Computed values

1. InSbSe2Te [R3m], -2% biaxial strain in the (0001) plane: GW (G0W0@PBE) (remark: doubtful: the step to a band edge, which was taken from another method's bands, may not hold here) theoretical E_g (direct) 0.398 eV
2. BeCl2 (beryllium chloride) [P-3m1]: DFT (LDA) theoretical E_g (direct) 6.524 eV
3. Cl1 F1 Na6 O8 Se2 [Fm-3m], with the lattice vectors of Na6S2O8FCl: MS2 theoretical E_g (direct) 4.642 eV
4. rutile (titanium dioxide): GW (G0W0@PBE) theoretical E_g (direct) 3.196 eV [measured: smallest direct gap 3.2 eV (rutile)]
5. Al1 S2 Tl1 [P63/mmc], with the lattice vectors of ScTlS2: DFT-PBEsol (remark: doubtful: the gap is so narrow that the bands may be crossed or inverted) theoretical E_g (direct) 1.546 eV
6. wurtzite gallium arsenide [P63mc]: HSE06@PBE theoretical E_g (direct) 1.116 eV [measured: GaAs (F-43m): band gap 1.43 eV (bulk)]
7. Hf1 S4 Sn1 [Imma]: hybrid DFT (HSE06) theoretical E_g (direct) 1.115 eV
8. KSbO3 [Pnma]: DFT-PBEsol (remark: doubtful: the gap is so narrow that the bands may be crossed or inverted) theoretical E_g (direct) 0.136 eV
9. Ba3ZrTi2O9 [P4/mmm], +1.5% shear strain between [110] and [001]: optB88-vdW theoretical E_g (direct) 1.945 eV
10. zinc-blende ZnSe, (001)-plane biaxial strain: +3%, cell clamped out of plane: DFT-PBEsol theoretical E_g (direct) 0.943 eV [measured: unstrained ZnSe (zincblende, F-43m): band gap 2.7 eV (298 K)]
11. Al2 As1 Ga2 Sb3 [R3m], ε_[0001] = -0.75%, uniaxial: B3LYP theoretical E_g (direct) 1.331 eV
12. Cd1 Nb1 O7 V1 Zn1 [P1]: r2SCAN+rVV10 theoretical E_g (direct) 3.220 eV
13. Bi2 Ge1 S7 Sb2 [P3m1]: HSE06@PBE theoretical E_g (direct) 0.948 eV
14. Al4 Bi2 O9 [Pbam], +6.75% shear deformation between [001] and [010]: HSE06@PBE theoretical E_g (direct) 4.005 eV
15. Ba1 Br2 Cl4 Cs2 Sn1 [I4/mmm]: HSE06@PBE theoretical E_g (direct) 4.055 eV
16. LiHS (lithium hydrosulfide) [Ama2]: GW (G0W0@PBE) theoretical E_g (direct) 5.772 eV
17. Ag1 Na1 O1 [I4/mmm], I4/mmm before relaxation: PBE0@PBE theoretical E_g (direct) 3.312 eV
18. Ge4 Hf1 N8 Si1 [R3m], (10-10) biaxial strain, ε = +1.6%: DFT (LDA) theoretical E_g (direct) 1.605 eV
19. Hf1 O6 Pb2 Ti1 [P4/mmm]: hybrid DFT (HSE06) theoretical E_g (direct) 2.880 eV
20. CdSnO3 [C2/m]: HSE06@PBE theoretical E_g (direct) 2.051 eV [measured: CdSnO3 (Pnma): band gap 3.0 eV (powder)]
21. SnSi7C8 [Cm], +4.5% shear strain between [001] and [010]: GFN1-xTB (tight binding) theoretical E_g (direct) 2.294 eV
22. Ag5PS4Cl2 [Amm2], -0.8% biaxial strain in the (010) plane: HSE06@PBE theoretical E_g (direct) 2.833 eV
23. Al2 As3 Ga2 P1 [Pm]: DFT (LDA) theoretical E_g (direct) 1.300 eV
24. beta-gallium nitride: GW (G0W0@PBE) theoretical E_g (direct) 2.884 eV [measured: band gap 3.3 eV (zincblende, low temperature)]